Computed values

Crystal  Symmetry  System  experimental value  Theory  Result
TiOCl  Pmmn  -  -  vdW-DF3-opt2  elastic stiffness c33 32.4 GPa; elastic stiffness c44 17.2 GPa; elastic stiffness c66 45.1 GPa
Ti$_{3}$SiC$_{2}$  P6$_{3}$/mmc  -  bulk modulus 206 GPa (diamond-anvil cell XRD)  revTPSS  bulk elastic modulus 194 GPa
bixbyite Sc$_{2}$O$_{3}$  -  -  shear modulus 90.5 GPa (on a polycrystal), Young's modulus 225 GPa (ceramic), Poisson's ratio 0.288 (polycrystal, 99.8% dense, ultrasonic pulse-echo)  revTPSS  shear modulus (isotropic average) 81.7 GPa; Young's modulus (isotropic average) 212 GPa; ν (polycrystalline) 0.297; elastic stiffness c11 272 GPa; elastic stiffness c12 125 GPa; elastic stiffness c13 125 GPa
hexagonal NiS  -  -  volume 13.71 Å³/atom (300 K, diffraction)  HSE06 hybrid DFT  average volume per atom 14.6 A^3/atom
hcp Zr  -  -  bulk modulus 95.3 GPa (polycrystal, ultrasonic interferometry)  vdW-DF3-opt2  bulk elastic modulus 98 GPa
tetragonal FeTe  P4/nmm  -  FeTe (P63/mmc): volume 17.67 Å³/atom (diffraction)  PBE+D3  average volume per atom 20.4 A^3/atom
RbBiGeS$_{4}$  P2$_{1}$/c  cell and ions relaxed in r2SCAN+rVV10  -  evGW0  computed minimum direct energy gap 3.23 eV
Tl$_{4}$Nb$_{2}$S$_{11}$  P$\bar{1}$  -  -  GGA-PBE  ΔH$_{f}$ -0.57 eV atom⁻¹
Re$_{2}$P  Pnma  -  -  r²SCAN+rVV10  cohesive energy per atom 6.84 eV atom⁻¹
Pd$_{2}$TiIn  Fm$\bar{3}$m  -  -  GGA-PBEsol  average volume per atom 16.1 A^3/atom
wulfenite (PbMoO$_{4}$)  I4$_{1}$/a  -  -  PBE0  highest Γ-point phonon frequency including LO-TO splitting 923 cm⁻¹
hcp Sc  P6$_{3}$/mmc  -  -  r²SCAN+D4  μ$_{spin}$(Sc) 0.45 μ_B
CrCl$_{3}$  C2/m  -  CrCl3 (P3212): volume 22.60 Å³/atom (diffraction)  rev-vdW-DF2  average volume per atom 22.2 A^3/atom
chalcopyrite AgAlTe$_{2}$  -  -  band gap 2.3 eV  PBE0  computed VBM–CBM gap 2.72 eV
stannite Cu$_{2}$ZnGeSe$_{4}$  I$\bar{4}$2m  -  a = 5.61, c = 11.047 Å (stannite, 300 K)  GGA-PBE  lattice parameter a 5.660 angstrom; cell parameter along the c axis 11.308 angstrom
spinel CdCr$_{2}$S$_{4}$  -  -  ordered moment 3 μB (normal cubic spinel, single crystal, for Cr, 2 K, SQUID magnetometry)  AM05  μ$_{spin}$(Cr) 2.68 μ_B
CaMg$_{2}$Bi$_{2}$  P$\bar{3}$m1  cell and ions relaxed in r2SCAN+rVV10  -  CAM-B3LYP  computed VBM–CBM gap 3.34 eV
cubic CaZrO$_{3}$  Pm$\bar{3}$m  -  -  r²SCAN0  computed VBM–CBM gap 6.09 eV
PdSe  P4$_{2}$/mbc  -  a = 11.565, c = 6.998 Å  r2SCAN meta-GGA  cell parameter along the c axis 7.058 angstrom
Cs$_{2}$HgSn$_{3}$Se$_{8}$  P2$_{1}$2$_{1}$2$_{1}$  -  volume 33.20 Å³/atom (293 K, diffraction)  r²SCANh  average volume per atom 35.3 A^3/atom
half-Heusler HfPdSn  -  -  a = 6.299 Å (diffraction)  vdW-DF3-opt2  lattice parameter a 6.313 angstrom
CeNi$_{2}$Al$_{3}$  P6/mmm  -  a = 5.28, c = 4.04 Å (CaCu5 type superstructure)  r²SCAN+rVV10  lattice parameter a 5.247 angstrom; cell parameter along the c axis 4.010 angstrom
farringtonite (Mg$_{3}$(PO$_{4}$)$_{2}$)  -  -  a = 5.07 Å (Weissenberg photographs, on the paper's own axes)  revPBE  lattice parameter a 5.152 angstrom; cell parameter along the b axis 8.449 angstrom; cell parameter along the c axis 9.041 angstrom; ∠(a, c) 120.06 deg
Mn$_{3}$Al$_{2}$Si$_{3}$O$_{12}$ garnet  -  -  bulk modulus 174 GPa (spessartine, 298 K)  optB86b-vdW  bulk elastic modulus 167 GPa
thorianite (ThO$_{2}$)  -  -  bulk modulus 196 GPa (fluorite, 298 K)  HSE06+D3  bulk elastic modulus 213 GPa
rock-salt NaF  Fm-3m  -  band gap 11.6 eV (NaCl structure)  HSE06+D3  computed VBM–CBM gap 8.83 eV
CePt  Cmcm  -  formation enthalpy -207.6 kJ/mol (298 K, high temperature calorimetry)  HSE06 hybrid DFT  ΔH$_{f}$ -1.30 eV atom⁻¹
zircon LuVO$_{4}$  -  geometry optimized with r2SCAN  band gap 3.8 eV (single crystal)  HSE06 with spin-orbit coupling  computed VBM–CBM gap 4.48 eV
Heusler Ni2MnSn  Fm-3m  -  formation enthalpy -118.8 kJ/mol (298 K, direct reaction calorimetry)  BLYP  ΔH$_{f}$ -0.03 eV atom⁻¹
CuP$_{2}$  P2$_{1}$/c  -  a = 5.8, b = 4.806, c = 7.526 Å (X-ray diffraction, on the paper's own axes)  r²SCAN-L  lattice parameter a 5.787 angstrom; cell parameter along the b axis 4.821 angstrom; cell parameter along the c axis 7.532 angstrom; ∠(a, c) 112.41 deg
Be$_{4}$B  P4/nmm  -  bulk modulus 132 GPa (ceramic, contains BeO and BeB2 impurities, some porosity)  DFT-LDA  bulk elastic modulus 148 GPa
1:2 ordered perovskite Ba$_{3}$MgTa$_{2}$O$_{9}$  -  -  volume 13.65 Å³/atom (diffraction)  SCAN  average volume per atom 13.6 A^3/atom